La3ScO6 (R-3, no. 148) by HSE06 hybrid DFT → calculated band gap E_g 5.67 eV
TiW4 (I4/m, no. 87) by DFT (PBEsol) → calculated band gap E_g 0.00 eV
ruthenium diboride (Pmmn, no. 59), (110) surface, 9.7 Å film by DFT (PBEsol) → calculated band gap E_g 0.00 eV [lab value: bulk RuB2 (Pmmn): band gap 0 eV (a metal, no gap)]
BeGeP2 (Fdd2) by evGW@r²SCAN → calculated band gap E_g 1.75 eV
Co2Pd2Ni3 (Imm2), (010) surface, 8.8 Å film by DFT (PBEsol) → calculated band gap E_g 0.00 eV
Hf4S7Se (Cm) by MS0 → calculated band gap E_g 1.24 eV
NaLuRhSb (Imm2) by r2SCAN meta-GGA (remark: doubtful: the gap is so narrow that the bands may be crossed or inverted) → calculated band gap E_g 0.13 eV
Mg3Se2Te (Cc, no. 9) by DFT-LDA → calculated band gap E_g 2.09 eV
silver metaborate (C2/c, no. 15), (001) surface, 5.7 Å film by r2SCAN meta-GGA → calculated band gap E_g 2.63 eV
Mg2Co3Ga (P63/mmc) by HSE06 hybrid DFT → calculated band gap E_g 0.00 eV
Ba3Au2Ge4 (C2/m, no. 12), (110) surface, 8.3 Å film by HSE06 hybrid DFT → calculated band gap E_g 0.00 eV
Ir5InAl4 (P4/mmm), (101) surface, 8.8 Å film by HSE06 hybrid DFT → calculated band gap E_g 0.00 eV
Ti3WCo2 (P4/mmm) by HSEsol → calculated band gap E_g 0.00 eV
Nb2Te3 (C2/m, no. 12) by v2-sregTM → calculated band gap E_g 0.00 eV
LaYAsSb (R3m, no. 160), (11-20) surface, 4.3 Å film by r2SCAN meta-GGA → calculated band gap E_g 1.16 eV
Sr2PdAl (R3m, no. 160), (11-20) surface, 8.7 Å film by HSE06 hybrid DFT → calculated band gap E_g 0.00 eV